{"compound": "cubic sodium yttrium ruthenium hydride (NaYRuH6)", "space_group": "No. 216", "method": "MACE-MPA-0 (machine-learned potential)", "formation energy [eV/atom]": -0.58}
{"compound": "cubic intermetallic MgIrAgAl", "space_group": "No. 216", "system": "lattice fixed to that of MgIrRhAl", "method": "WC", "density of states within about 0.2 eV of the Fermi level [states/eV per atom]": 0.324, "mean Fermi velocity [10⁵ m/s]": 8.938}
{"compound": "trigonal PtSnTe3S", "space_group": "No. 156", "method": "HSE06+D3(BJ)", "density of states within about 0.2 eV of the Fermi level [states/eV per atom]": 0.376}
{"compound": "trigonal HgB2C8N8", "space_group": "No. 164", "method": "r²SCAN", "remark": "doubtful: it includes the strain energy of another functional's geometry", "formation energy [eV/atom]": 0.32}
{"compound": "Cd2SSe", "space_group": "I41/amd", "system": "+1.5% biaxial strain in the (001) plane", "method": "r²SCAN", "lattice constant a [Å]": 5.659, "lattice constant c [Å]": 11.01, "density [g/cm³]": 6.329, "mean distance to the nearest neighbour [Å]": 2.713, "shortest distance from Cd to its first shell of neighbours [Å]": 2.675, "longest distance from Cd to its first shell of neighbours [Å]": 2.831}
{"compound": "alpha-zinc diphosphide", "space_group": "No. 96", "system": "sheared by +1.5% between the [001] and [100] axes", "method": "r²SCAN", "mean distance to the nearest neighbour [Å]": 2.232, "shortest distance from P to its first shell of neighbours [Å]": 2.171, "longest distance from P to its first shell of neighbours [Å]": 2.402}
{"compound": "tetragonal cadmium zinc sulfide (Cd3ZnS4)", "space_group": "No. 121", "method": "r²SCAN", "volume [Å³/atom]": 23.8}
{"compound": "CaCdCu4O6", "space_group": "Pmm2", "method": "r²SCAN", "density of states within about 0.4 eV of the Fermi level [states/eV per atom]": 0.282, "highest zone-centre vibration of the computed cell [cm⁻¹]": 612.0, "energy of mixing from CaCu2O3 and CdCu2O3 in the Pmmn structure [meV/atom]": 1.362}
{"compound": "trigonal intermetallic CaScCu2Ga2", "space_group": "No. 164", "method": "r²SCAN", "volume [Å³/atom]": 18.5}
{"compound": "La6MoO12", "space_group": "R-3", "system": "at 8 GPa", "method": "GGA-PBEsol", "static dielectric constant": 22.3}
{"compound": "Ru4Cu3NiP4", "space_group": "P-43m", "method": "GGA-PBEsol", "lowest optical phonon at the zone centre (negative if imaginary) [cm⁻¹]": 108.2}
{"compound": "tetragonal aluminum nitride", "space_group": "No. 136", "experimental value": "AlN (P63mc): shear modulus 130 GPa (polycrystal, ultrasonic); AlN (phase not stated): Young's modulus 310 GPa (ceramic, liquid-phase sintered)", "method": "GGA-PBEsol", "shear modulus (Hill average) [GPa]": 96.88, "Young's modulus (Hill average) [GPa]": 248.5, "elastic constant C11 [GPa]": 262.4, "elastic constant C12 [GPa]": 146.1, "elastic constant C13 [GPa]": 128.9}